formula, symmetry, system, theory, remark, result, experiment
Ag5CuO2Te, #123, at the lattice parameters of Na5CuO2Te, MN15-L, -, density of states within about 0.2 eV of the Fermi level 0.197 states/eV per atom, -
C17H15NO4, #1, "+2% biaxial strain in (001), no Poisson relaxation", rVV10, doubtful, mean electron effective mass 4.99 electron masses, -
KLiTlSb, R3m, -, HSE, -, volume 32.9 Å³ per atom, -
Al4NP2Sb, #38, "Pm chemical order, 62% hetero-pairs", AM05, doubtful: it includes the strain energy of another functional's geometry, energy relative to the Pm order with 46% unlike pairs 28.22 meV/atom, -
Li3BiSe4, #139, -, HSE, doubtful: it includes the strain energy of another functional's geometry, formation energy -0.65 eV per atom, -
Y3Sb2Te, #164, -, TPSS, -, density of states within about 0.2 eV of the Fermi level 0.299 states/eV per atom, -
C6H8N2O3, #15, 3 GPa, rVV10, -, volume 7.8 Å³ per atom, "C6H8N2O3 (C2/c) at ambient pressure: volume = 9.15 Å³/atom (120 K, diffraction)"
Cs2ThBr6, #225, -, GGA-PBEsol, without LO-TO splitting, highest zone-center phonon frequency 189 cm⁻¹, -
Li7NbO6, #146, biaxially strained by -1% in the (11-20) plane, DFT-LDA, -, calculated smallest direct gap 3.996 eV, -
Hf3Cr2C4N, #160, -, GGA-PBEsol, doubtful, volume 10.6 Å³ per atom, -
V3Co7, #12, -, GGA-PBEsol, -, density of states within about 0.2 eV of the Fermi level 0.970 states/eV per atom, -
MgSn2Cl6, #12, -, HSE, doubtful: it includes the strain energy of another functional's geometry, formation energy -1.33 eV per atom, -
Sc3In2N5, Immm, +1.5% biaxial strain in the (100) plane, r²SCAN, -, static dielectric constant 50.3, -
Ca4Bi2O, I4/mmm, +1.5% uniaxial strain along [100], HSE, -, calculated band gap 1.43 eV, -
Li2MgNi3H9, #164, "+3% biaxial strain in (0001), no Poisson relaxation", r²SCAN, -, "density of states within about 0.4 eV of the Fermi level 0.142 states/eV per atom; mean in-plane stress, positive in tension 6.632 GPa", -
Zr4N3, #65, biaxially strained by -2.4% in the (001) plane, r²SCAN, -, calculated band gap 0.00 eV, -
Pb3Be3S2Se4, #8, +1.5% uniaxial strain parallel to [010], DD-r2SCANH, -, onset of strong absorption (10 per μm) 2.686 eV; reflectance at 589 nm 25.29 %; refractive index at 589 nm 3.023; extinction coefficient at 589 nm 0.016; refractive index at 193 nm 2.086; extinction coefficient at 193 nm 2.047, -
AgCu4CoSn2, #25, biaxially strained by +1% in the (010) plane, r²SCAN, -, lattice constant a 4.353 Å; lattice constant b 5.577 Å; lattice constant c 4.923 Å; density 9.147 g/cm³; mean distance to the nearest neighbour 2.611 Å; shortest distance from Sn to its first shell of neighbours 2.653 Å, -
SnMgSSe, -, "isolated sheet, in-plane strain: +0.75%, biaxial", PET-OMat-S (machine-learned potential), without LO-TO splitting, highest zone-center phonon frequency 411 cm⁻¹, -
MAX-phase Ti2GaC, -, +2.4% uniaxial strain parallel to [0001], PET-OMAD-S (machine-learned potential), -, "energy relative to the unstrained cell 5.293 meV/atom; uniaxial stress, positive in tension 5.295 GPa", -
Ge2SSeTe2, P2, on the lattice of Sn2SSeTe2, HSE, -, onset of strong absorption (10 per μm) 1.400 eV; reflectance at 589 nm 50.39 %; refractive index at 589 nm 4.218; extinction coefficient at 589 nm 2.604; refractive index at 193 nm 1.540; extinction coefficient at 193 nm 1.927, -
Fe8Co4PbGe3, #215, -, GGA-PBEsol, -, net magnetic moment 1.28 μB per atom, -
TlLiZnS2, #119, -, GGA-PBEsol, -, lowest optical phonon at the zone centre (negative if imaginary) 23.41 cm⁻¹; mean electronic relative permittivity 7.504; long-wavelength refractive index (mean over directions) 2.739, -
Cs2PdF3I, Amm2, -, HSE, -, density 4.753 g/cm³; mean distance to the nearest neighbour 2.376 Å; lattice constant a 4.226 Å; lattice constant b 11.12 Å; lattice constant c 8.273 Å; mean distance from the I site to its first shell of neighbours 2.569 Å, -